compound, symmetry, system, experimental value, method, remark, calculated band gap [eV]
Cd1 Na2 Sn1 Te4, "I-42m, tetragonal", -, -, DFT-PBEsol, -, 0.20
Bi1 Sb3 Se3 Te3, "Cm, monoclinic", "2D form, 1 layer", -, HSE06@PBE, -, 1.20
Ge1 Na4 O3, "Cc, monoclinic", -, -, PBE0@PBE, -, 3.51
Ge4 Si2 Ta3(0 0 1) surface, "C2, monoclinic", 13.4 Å film, -, DFT-PBEsol, -, 0.00
YPtSb, F-43m, "(110) surface, 13.9 Å film", bulk YPtSb (F-43m): band gap = 0.16 eV (high-temperature resistivity), DFT-r2SCAN, -, 0.00
W2Mo2Te3Se5, -, sheet, -, MS2, -, 0.00
In1 P1, -, "(10-10) thin film, about 10 Å thick, with N for the outermost P", -, DFT-PBE, -, 0.00
rock-salt ScBi, Fm-3m, "(001) surface, 12.0 Å film", -, DFT-PBE, -, 0.00
polar orthorhombic ZrO2(1 0 0) surface, -, 13.1 Å film, bulk ZrO2 (phase not stated): band gap = 5.8 eV (indirect), HSE06@PBE, "doubtful: the cells may differ in a second way, such as a distortion that only some of them made, so their differences needn't come from the stated change", 5.48
C, "R-3m, rhombohedral", "2D form, 2 layers", "C (graphene, P6/mmm): band gap = 0.26 eV (monolayer, film, epitaxial graphene on SiC, substrate-induced gap)", DFT (LDA), -, 0.00
ordered Mg0.5Cd0.5S, "P3m1, trigonal", -, -, DFT (LDA), -, 1.63
HgTe, I-4m2, "(100) surface, 8.8 Å film", "bulk HgTe (F-43m): band gap = 0 eV (a semimetal, at an unstated temperature)", DFT (LDA), -, 0.00
ordered Sn0.25Si0.75, "R3m, rhombohedral", -, -, rVV10, -, 0.21
Ge2 Si3 Sn1, "P3m1, trigonal", -, -, HSE03, -, 0.52
Mo1 S2 Se2 W1, "Cm, monoclinic", "2D form, 1 layer", "Mo1 S2 Se2 W1 (alloy, P63/mmc): optical gap = 1.74 eV (nanostructure, UV-Vis absorbance)", PBE+D3(BJ), -, 1.67
ScInGa2Al4P8, Pm, -, -, PBE0, -, 2.57
Ni2 S2 Tl1, "I4/mmm, tetragonal", -, "band gap = 0 eV (a metal, no gap)", DFT (LDA), -, 0.00
Al1 As3 Ga2(11-20) surface, "P3m1, trigonal", 4.0 Å film, -, DFT-PBEsol, -, 1.64
Li2 O1(1 1 1) surface, "Fm-3m, cubic", 21.4 Å film, bulk Li2 O1 (Fm-3m): band gap = 8.0 eV, HSE06@PBE, -, 4.32
Al2 Ga2 In1 N5, "Cm, monoclinic", -, -, PBE0@PBE, -, 3.41
ordered In0.5Ga0.5N(0 1 0) surface, "Cm, monoclinic", 6.7 Å film, "In0.5Ga0.5N (alloy, wurtzite, P63mc): band gap = 1.75 eV (film, 295 K, optical absorption)", PBE0@PBE, -, 2.50
ordered Mg0.5Zn0.5O, -, "(010) thin film, about 11 Å thick ({10-10} on the underlying hexagonal axes)", -, HSE06@PBE, -, 3.49
Si, -, -, band gap = 1.17 eV (diamond), DFT (LDA), -, 0.45
rock-salt MgSe, -, -, "MgSe (zinc blende, F-43m): band gap = 4.05 eV (300 K)", GW (G0W0 from PBE), -, 2.81
I8 Pb3 Sn1, "P2/m, monoclinic", "2D form, 2 layers", -, PBE+D3, -, 2.17
w-BN(10-10) surface, "P6_3mc, hexagonal", 13.2 Å film, "bulk BN (phase not stated): band gap = 6.4 eV (300 K, indirect)", non-SCC DFTB+LJ (tight binding), -, 4.31
Al2CS, R3m, "(11-20) surface, 6.9 Å film", -, HSE06@PBE, -, 1.99
In2 Sb4 Se6 Te3, -, 2D form, -, DFT-HSE06, -, 0.67
Co5 Ni1(0 0 1) surface, "P2/m, monoclinic", 6.0 Å film, -, DFT (LDA), -, 0.00
In2PAs, R3m, "(11-20) surface, 4.3 Å film", -, DFT-PBE, -, 1.67
C1 Ge5 Si2(11-20) surface, "P3m1, trigonal", 3.8 Å film, -, DFT-PBEsol, -, 0.63
ordered CdSe0.75Te0.25, "Pmm2, orthorhombic", -, -, DFT (LDA), -, 0.28